DFT results

Within PBEsol, SnGeO4 (P21/c, #14) (ε_biax = -1% in the (001) plane) is found to have a computed minimum direct band gap of 1.129 eV.
MnCoNi2 (Pmmm, #47) (-0.5% [001] uniaxial strain) was studied in PW91, where its net magnetic moment μ equals 0.00 μ_B/atom.
Within LDA, 2H beta-GaSe is found to have a bulk modulus K of 34 GPa. As measured, GaSe (P-6m2) has a bulk modulus of 34 GPa (give or take 2, by compression).
Ga4Se3S (P3m1) (-2.4% biaxial strain in the (0001) plane) was studied in SevenNet-l3i5+D3(BJ) (machine-learned potential) (remark: without LO-TO splitting), where its highest-frequency Γ mode without LO–TO splitting equals 315 cm-1. Experimentally, unstrained Ga4Se3S (alloy, P-6m2) has a highest zone-centre phonon of 324.9 cm⁻¹ (300 K, Raman scattering).
Within PBEsol, a sheet of In3GaSe3S (+0.75% biaxial strain in its plane) is found to have a VBM depth below vacuum of 6.02 eV.
Within PBE, ZrAl2Sn (Pmm2, #25) (-2% [100] uniaxial strain) is found to have an average volume per atom of 20.0 Å^3/atom.
SnSiO4 (Cc, #9) (-1.2% [010] uniaxial strain) was studied in LAK, where its computed minimum direct band gap equals 3.874 eV.
WP2 (C2/m, #12) ([001] axis strained by +2.4%, remaining dimensions unchanged) was studied in SCAN, where its density of states N(E) averaged over approximately E_F ± 0.2 eV equals 0.238 states/eV per atom.
LaBiIn2O6 (R32, #155) was studied in r2SCAN, where its lowest zone-center optical phonon frequency (negative if imaginary) equals -136.2 cm-1.
Pt3IrAl4 (R3, #146) (-2% [0001] uniaxial strain) was studied in PET-MAD-S 1.6 (machine-learned potential), where its average volume per atom equals 14.3 Å^3/atom.
Within LDA, GeSi3O8 (C2, #5) (-0.8% [100] uniaxial strain) is found to have a directionally averaged hole effective mass (harmonic mean) of 2.401 m_e.
Within PBEsol, FePtPd6 (P4/mmm, #123) (in the unit cell of FePtNi6) is found to have a net magnetic moment μ of 0.50 μ_B/atom.
WSiC2 (P63mc, #186) (-4.5% [0001] uniaxial strain) was studied in PBE, where its computed energy band gap equals 0.00 eV.
Within PBE, a sheet of CaH4MgO4 is found to have a VBM depth below vacuum of 4.70 eV.
K2TaNbO6 (Fm-3m, #225) (under an applied pressure of 7.5 GPa) was studied in PBEsol, where its ⟨ε_∞⟩ equals 5.786, its mean long-wavelength refractive index equals 2.405 and its optical birefringence (extraordinary minus ordinary) equals 0.000. Measurements on KTa0.5Nb0.5O3 (alloy) find a refractive index of 2.275 (film, at 488 nm).
Within LAK, RuCoIrSi6 (Imm2, #44) (remark: doubtful: it includes the strain energy of another functional's geometry) is found to have a formation enthalpy of -0.30 eV atom⁻¹.
Within PBE, Mn3PtZn4 (Cmmm) (spins alternating (100) planes) (remark: doubtful: it includes the strain energy of another functional's geometry) is found to have a total energy relative to the ferromagnetically initialized calculation of 41.04 meV per Mn atom.
Within MACE-MPA-0 (machine-learned potential), Hg3S2Se (P3m1, #156) is found to have a formation enthalpy of -0.16 eV atom⁻¹.
An ultrathin sheet of MoTe2 (uniaxial ΔL/L_0 = -0.75% along the in-plane direction orthogonal to a shortest lattice vector) was studied in PW91 (remark: doubtful), where its density of states N(E) averaged over approximately E_F ± 0.2 eV equals 0.199 states/eV per atom.
Within r2SCAN+D3(BJ), NbF5 (I4/m, #87) (in the unit cell of BiF5) (remark: without LO-TO splitting) is found to have a highest-frequency Γ mode without LO–TO splitting of 705 cm-1.
Within r2SCAN, Ba2Hf2N3F3 (P4mm, #99) is found to have a density of states N(E) averaged over approximately E_F ± 0.2 eV of 0.106 states/eV per atom.
Within PBEsol, Cd2Mn2O7 (Fd-3m, #227) is found to have a net magnetic moment μ of 0.36 μ_B/atom.
Within SevenNet-0 (machine-learned potential), VWO5 (I4mm, #107) (under an applied pressure of 20 GPa) is found to have an average volume per atom of 14.5 Å^3/atom.
Ta6CN2 (P312) (-1.6% biaxial strain in the (10-10) plane) was studied in BLYP, where its density of states N(E) averaged over approximately E_F ± 0.2 eV equals 0.314 states/eV per atom, its E_strain equals 11.26 meV atom⁻¹ and its avg. in-plane stress (+ = tension) equals -8.277 GPa.
In2BN3 (Cmc21, #36) was studied in PET-OMAD-S+D3(BJ) (machine-learned potential), where its bulk modulus K equals 194 GPa.
LiAgCl2 (R-3m) was studied in PET-MAD-S 1.6 (machine-learned potential) (remark: without LO-TO splitting), where its highest-frequency Γ mode without LO–TO splitting equals 276 cm-1.
TiSiO4 (Cmmm, #65) was studied in GW (G0W0 from LDA), where its computed energy band gap equals 2.93 eV.
Within PBE, K2PtC2 (P-3m1, #164) (ε_biax = +1% in the (0001) plane) is found to have an ε_zz (z normal to the (0001) plane) of -0.059 %.
Within PBE, Ni2AlSe2 (I4/mmm, #139) (in the unit cell of Ni2TlSe2) is found to have a ρλ along the c-axis of 20.86 10⁻¹⁶ Ω m².
GaAl2Sb3 (Cmcm, #63) was studied in PBE, where its formation enthalpy equals 0.10 eV atom⁻¹.
PbSnO3 (Pm-3m, #221) (in the unit cell of PbTiO3) was studied in PBEsol, where its bulk modulus K equals 272 GPa.
Within HSE06, Cd4Te3Se (P-43m, #215) (ε_biax = +1% in the (111) plane) is found to have a computed energy band gap of 0.96 eV.